Calculated properties

According to DFT (PBE), In2TeO3 in Pma2 (remark: doubtful: it includes the strain energy of another functional's geometry) has an energy of formation of -0.72 eV per atom.

According to MACE-MPA-0 (machine-learned potential), MoN3Ta2 in #174 has an energy of formation of -0.74 eV per atom.

According to DFT (PBE), monoclinic HfO2 in P21/c (remark: doubtful: it includes the strain energy of another functional's geometry) has an energy of formation of -3.46 eV per atom. Experimentally, it has a formation enthalpy of -1144.7 kJ/mol (monoclinic, 298 K).

At the SevenNet-0 (machine-learned potential) level, C3GeSi2 in #186 shows an energy of formation of -0.04 eV per atom.

According to SCAN, MoSe2SnTe2 in #187 (remark: doubtful: it includes the strain energy of another functional's geometry) has an energy of formation of -0.20 eV per atom.

According to LAK, ordered Si0.5Sn0.5 in #221 (remark: doubtful: it includes the strain energy of another functional's geometry) has an energy of formation of 0.93 eV per atom.

According to SevenNet-l3i5 (machine-learned potential), MgS3Zn2 in #156 has an energy of formation of -1.01 eV per atom.

According to PET-OMat-S (machine-learned potential), WTiC2 in R-3m has an energy of formation of -0.45 eV per atom.

At the MACE-MPA-0 (machine-learned potential) level, O2Sn in #155 shows an energy of formation of -1.45 eV per atom. Measurements on O2Sn (tetragonal, P42/mnm) find a formation enthalpy of -580.7 kJ/mol (298 K).

According to DFT (PBE), Co3Ge2Hf3Si in #189 (remark: doubtful: it includes the strain energy of another functional's geometry) has an energy of formation of -0.64 eV per atom.

According to PET-MAD-S 1.6 (machine-learned potential), rock-salt HfN in Fm-3m has an energy of formation of -1.91 eV per atom. Measurements on it find a formation enthalpy of -373.6 kJ/mol (298.15 K).

According to r2SCAN meta-GGA, Ca4ZnBi in P4mm has an energy of formation of -0.48 eV per atom.

At the DFT (PBEsol) level, GeSi2N4 in Pm shows an energy of formation of -0.89 eV per atom.

According to rev-vdW-DF2, C5GeSn6 in #156 has an energy of formation of 0.76 eV per atom.

At the DFT (PBE) level, GaNbO4 in Cmmm (remark: doubtful: it includes the strain energy of another functional's geometry) shows an energy of formation of -2.24 eV per atom.

At the DFT (PBEsol) level, ordered CdSe0.5Te0.5 in #160 shows an energy of formation of -0.45 eV per atom.

At the DFT-LDA level, GeSSnTe in #160 (remark: doubtful: it includes the strain energy of another functional's geometry) shows an energy of formation of -0.27 eV per atom.

According to r2SCAN meta-GGA, GeO8Sn2Zr in #35 has an energy of formation of -2.30 eV per atom.

According to DFT (PBE), CuPd3Sn2 in #71 has an energy of formation of -0.26 eV per atom.

According to DFT (PBE), Fe2O6SrZr in #44 (remark: doubtful: it includes the strain energy of another functional's geometry) has an energy of formation of -2.23 eV per atom.

At the DFT (PBE) level, H3HfV in #63 shows an energy of formation of -0.21 eV per atom.

At the MACE-MPA-0 (machine-learned potential) level, CaO2STi in #156 shows an energy of formation of -2.58 eV per atom.

At the DFT-LDA level, CsCl-type CuTi (remark: doubtful: it includes the strain energy of another functional's geometry) shows an energy of formation of -0.01 eV per atom. Experiment gives CuTi (P4/nmm) a formation enthalpy of -19.2 kJ/mol (powder, high-temperature calorimetry).

At the DFT (PBEsol) level, AuLi3 in #123 shows an energy of formation of 0.02 eV per atom.

According to SevenNet-l3i5 (machine-learned potential), MgSnO2 in P4mm (remark: doubtful: it includes the strain energy of another functional's geometry) has an energy of formation of -1.76 eV per atom.

At the DFT-LDA level, a sheet of Hf2Te3Se (remark: doubtful: it includes the strain energy of another functional's geometry) shows an energy of formation of -0.84 eV per atom.

According to DFT (PBE), AgTa in #65 has an energy of formation of 0.35 eV per atom.

According to SCAN, ordered PtS0.75Se1.25 in #156 (P3m1 order with 25% unlike pairs) (remark: doubtful: it includes the strain energy of another functional's geometry) has an energy of formation of -0.51 eV per atom.

According to DFT-LDA, AsBr3Ca2P2Si2 in #8 (remark: doubtful: it includes the strain energy of another functional's geometry) has an energy of formation of -0.79 eV per atom.

According to BLYP, Al5CuPt in #8 (remark: doubtful: it includes the strain energy of another functional's geometry) has an energy of formation of -0.34 eV per atom.

According to r2SCAN meta-GGA, Cs2Tl2BrCl5 in I4mm (remark: doubtful: it includes the strain energy of another functional's geometry) has an energy of formation of -1.52 eV per atom.

According to r2SCAN+rVV10, Bi7AsTe4 in P3m1 (remark: doubtful: it includes the strain energy of another functional's geometry) has an energy of formation of -0.07 eV per atom.